Calculated properties

## FeC2N2S2 (space group C2/m), -1.5% uniaxial strain along [100]
r²SCAN+rVV10 results
remark: not the ground state
cell length a: 10.39 Å
b: 3.704 Å
length of lattice vector c: 6.146 Å
density ρ: 2.499 g/cm³
mean distance to the closest neighbouring atom: 1.419 Å
distance from sulfur to the closest atom in its first coordination shell: 1.638 Å
measured: FeC2N2S2 (C2/m): a = 10.63, b = 3.742, c = 6.168 Å (10 K, neutron powder diffraction, on the paper's own axes)

## Au3Cu5 (space group Cmmm), at 6 GPa
r²SCAN results
cell length a: 7.382 Å
b: 7.637 Å
length of lattice vector c: 3.792 Å
density ρ: 14.12 g/cm³
mean distance to the closest neighbouring atom: 2.608 Å
distance from gold to the closest atom in its first coordination shell: 2.579 Å

## α-V2O5
r²SCAN+D3(BJ) results
cell length a: 3.535 Å
b: 11.54 Å
density ρ: 3.467 g/cm³
mean distance to the closest neighbouring atom: 1.686 Å
mean V–neighbor distance (5 nearest neighbors): 1.821 Å
measured: a = 11.51, c = 4.37 Å (single crystal, on the paper's own axes), density 3.35 g/cm³ (orthorhombic)

## Ti2MoZr6N3 (space group C2/m)
r²SCAN results
cell length a: 5.236 Å
b: 10.08 Å
length of lattice vector c: 7.751 Å
density ρ: 6.408 g/cm³
mean distance to the closest neighbouring atom: 2.127 Å
β (conventional cell): 98.22 °

## TiVCo2Sb2 (space group P-4m2)
r²SCAN results
cell length a: 4.119 Å
length of lattice vector c: 5.848 Å
density ρ: 7.703 g/cm³
mean distance to the closest neighbouring atom: 2.525 Å

## MgMnGe (space group P4/nmm)
r²SCAN results
cell length a: 4.020 Å
length of lattice vector c: 6.526 Å
density ρ: 4.783 g/cm³
mean distance to the closest neighbouring atom: 2.625 Å
mean Ge–neighbor distance (4 nearest neighbors): 2.568 Å
measured: a = 3.949 Å (powder, neutron diffraction at low temperature)

## Fe2Co (space group I4/mmm), at 8 GPa
r²SCAN results
cell length a: 2.798 Å
length of lattice vector c: 8.499 Å
density ρ: 8.518 g/cm³
mean distance to the closest neighbouring atom: 2.419 Å
distance from cobalt to the closest atom in its first coordination shell: 2.419 Å
first-shell Co bond distance (max.): 2.419 Å

## Na3Sr3AsSb2 (space group P-62m), at 1.5 GPa
r²SCAN results
cell length a: 8.018 Å
length of lattice vector c: 4.722 Å
density ρ: 4.107 g/cm³
mean distance to the closest neighbouring atom: 3.117 Å
distance from sodium to the closest atom in its first coordination shell: 3.013 Å
first-shell Na bond distance (max.): 3.749 Å

## PdAg5 (space group Cmmm), +2.4% biaxial strain in the (100) plane
r²SCAN results
cell length a: 3.959 Å
b: 12.40 Å
length of lattice vector c: 4.163 Å
density ρ: 10.49 g/cm³
mean distance to the closest neighbouring atom: 2.846 Å
distance from palladium to the closest atom in its first coordination shell: 2.848 Å

## HgZn7S4Se4 (space group P3m1)
r²SCAN results
cell length a: 3.937 Å
length of lattice vector c: 26.05 Å
density ρ: 5.236 g/cm³
mean distance to the closest neighbouring atom: 2.387 Å

## Al4NAs2Sb (space group I-42m), at 0.5 GPa
r²SCAN results
cell length a: 5.492 Å
length of lattice vector c: 10.59 Å
density ρ: 4.092 g/cm³
mean distance to the closest neighbouring atom: 2.162 Å
mean first-shell distance at the Al site: 1.949 Å

## HfMoS3Te (space group P3m1)
r²SCAN+D3(BJ) results
remark: doubtful: the cells may be in different spin or electronic states, so their differences needn't come from the stated change
cell length a: 3.367 Å

## WSeTe (space group C2/m)
r²SCAN+D3(BJ) results
cell length a: 14.97 Å
b: 3.357 Å
length of lattice vector c: 6.235 Å
density ρ: 9.098 g/cm³
mean distance to the closest neighbouring atom: 2.613 Å
β (conventional cell): 114.6 °

## orthorhombic tridymite (SiO2) (space group C2221), -0.5% biaxial strain in the (001) plane
HSE results
cell length a: 5.005 Å
b: 8.813 Å
length of lattice vector c: 8.344 Å
density ρ: 2.169 g/cm³
mean distance to the closest neighbouring atom: 1.606 Å
distance from oxygen to the closest atom in its first coordination shell: 1.602 Å
measured: SiO2 (C2221): a = 5.034, b = 8.755, c = 8.212 Å (diffraction, on the paper's own axes); unstrained SiO2 (α-tridymite, C2221): density 2.26 g/cm³

## Pd8TeS (space group P-4)
r²SCAN results
cell length a: 5.293 Å
length of lattice vector c: 5.721 Å
density ρ: 10.48 g/cm³
mean distance to the closest neighbouring atom: 2.429 Å
distance from sulfur to the closest atom in its first coordination shell: 2.398 Å
first-shell S bond distance (max.): 2.433 Å

## ZrSi (space group P21/m)
r²SCAN results
cell length a: 3.772 Å
b: 3.762 Å
length of lattice vector c: 5.313 Å
density ρ: 5.621 g/cm³
mean distance to the closest neighbouring atom: 2.592 Å
mean Zr–neighbor distance (7 nearest neighbors): 2.793 Å
measured: ZrSi (phase not stated): density 5.654 g/cm³ (X-ray)

## YVO4 (space group I41/amd)
r²SCAN results
cell length a: 7.131 Å
length of lattice vector c: 6.296 Å
density ρ: 4.229 g/cm³
mean distance to the closest neighbouring atom: 1.810 Å
closest interatomic contact involving vanadium: 1.711 Å
measured: a = 7.118, c = 6.289 Å (zircon, 293 K, diffraction), density 4.22 g/cm³ (298 K)

## Sc2GeSb2Te7 (space group P-3m1)
r²SCAN+rVV10 results
cell length a: 4.202 Å
length of lattice vector c: 24.16 Å
density ρ: 5.840 g/cm³
mean distance to the closest neighbouring atom: 2.947 Å

## delafossite PdCoO2 (space group R-3m)
r²SCAN results
cell length a: 2.826 Å
length of lattice vector c: 17.75 Å
density ρ: 8.006 g/cm³
mean distance to the closest neighbouring atom: 1.919 Å
distance from oxygen to the closest atom in its first coordination shell: 1.893 Å
first-shell O bond distance (max.): 2.000 Å
measured: a = 2.831, c = 17.746 Å (delafossite 3R, hexagonal setting, powder X-ray diffraction)

## HgInAsSe (space group Cm)
r²SCAN results
cell length a: 7.509 Å
b: 4.335 Å
length of lattice vector c: 7.555 Å
density ρ: 6.716 g/cm³
mean distance to the closest neighbouring atom: 2.607 Å
mean As–neighbor distance (4 nearest neighbors): 2.622 Å

## Bi3SbSe2Te4 (space group R3m)
r²SCAN+D3(BJ) results
cell length a: 4.284 Å
length of lattice vector c: 60.83 Å
density ρ: 7.300 g/cm³
mean distance to the closest neighbouring atom: 3.000 Å

## MgZnO2 (space group R-3m), -0.8% uniaxial strain along [0001]
r²SCAN results
cell length a: 3.002 Å
length of lattice vector c: 29.12 Å
density ρ: 5.335 g/cm³
mean distance to the closest neighbouring atom: 2.107 Å
distance from magnesium to the closest atom in its first coordination shell: 2.091 Å
first-shell Mg bond distance (max.): 2.108 Å

## InSb3SeTe5 (space group Pm)
r²SCAN+D3(BJ) results
cell length a: 7.320 Å
b: 4.231 Å
length of lattice vector c: 10.43 Å
density ρ: 6.303 g/cm³
mean distance to the closest neighbouring atom: 2.928 Å
β (conventional cell): 102.6 °

## GaAl7N8 (space group Cmmm), -1% biaxial strain in the (001) plane
r²SCAN results
cell length a: 5.685 Å
b: 16.08 Å
length of lattice vector c: 2.879 Å
density ρ: 4.678 g/cm³
mean distance to the closest neighbouring atom: 1.994 Å
distance from aluminum to the closest atom in its first coordination shell: 1.980 Å

## NbMoSi4 (space group C2/m), at 3 GPa
r²SCAN results
cell length a: 8.593 Å
b: 3.211 Å
length of lattice vector c: 6.463 Å
density ρ: 6.048 g/cm³
mean distance to the closest neighbouring atom: 2.618 Å
distance from niobium to the closest atom in its first coordination shell: 2.656 Å

## Sn3Se4Te2 (space group P-3m1)
r²SCAN+D3(BJ) results
cell length a: 3.918 Å
length of lattice vector c: 19.13 Å
density ρ: 6.053 g/cm³
mean distance to the closest neighbouring atom: 2.777 Å
distance from tin to the closest atom in its first coordination shell: 2.739 Å
first-shell Sn bond distance (max.): 2.903 Å

## Rb2NbSeCl5 (space group I4mm), at 2 GPa
r²SCAN results
cell length a: 6.941 Å
length of lattice vector c: 9.942 Å
density ρ: 3.605 g/cm³
mean distance to the closest neighbouring atom: 2.643 Å
distance from chlorine to the closest atom in its first coordination shell: 2.407 Å
first-shell Cl bond distance (max.): 2.586 Å

## Ga3AlP2Sb2 (space group P3m1)
r²SCAN results
cell length a: 4.091 Å
length of lattice vector c: 13.55 Å
density ρ: 4.580 g/cm³
mean distance to the closest neighbouring atom: 2.449 Å
distance from antimony to the closest atom in its first coordination shell: 2.572 Å
first-shell Sb bond distance (max.): 2.652 Å

## orthorhombic-I ZrO2 (space group Pbca)
r²SCAN results
cell length a: 5.099 Å
b: 10.09 Å
length of lattice vector c: 5.270 Å
density ρ: 6.036 g/cm³
mean distance to the closest neighbouring atom: 2.086 Å
measured: a = 10.086, b = 5.261, c = 5.091 Å (powder, time-of-flight neutron diffraction, on the paper's own axes); ZrO2 (monoclinic, P21/c): density 5.65 g/cm³

## FeMn4 (space group I4/m)
GGA-PBEsol results
cell length a: 5.550 Å
length of lattice vector c: 3.429 Å
density ρ: 8.666 g/cm³
mean distance to the closest neighbouring atom: 2.428 Å
distance from manganese to the closest atom in its first coordination shell: 2.420 Å
first-shell Mn bond distance (max.): 2.505 Å

## TaNb2Mo5 (space group I4/mmm), -1% biaxial strain in the (001) plane
r²SCAN results
cell length a: 4.482 Å
length of lattice vector c: 12.90 Å
density ρ: 10.85 g/cm³
mean distance to the closest neighbouring atom: 2.754 Å
distance from tantalum to the closest atom in its first coordination shell: 2.751 Å
first-shell Ta bond distance (max.): 2.751 Å

## MoPd4 (space group I4/m), +2% biaxial strain in the (001) plane
r²SCAN results
cell length a: 6.330 Å
length of lattice vector c: 3.749 Å
density ρ: 11.53 g/cm³
mean distance to the closest neighbouring atom: 2.713 Å
distance from palladium to the closest atom in its first coordination shell: 2.713 Å
first-shell Pd bond distance (max.): 2.913 Å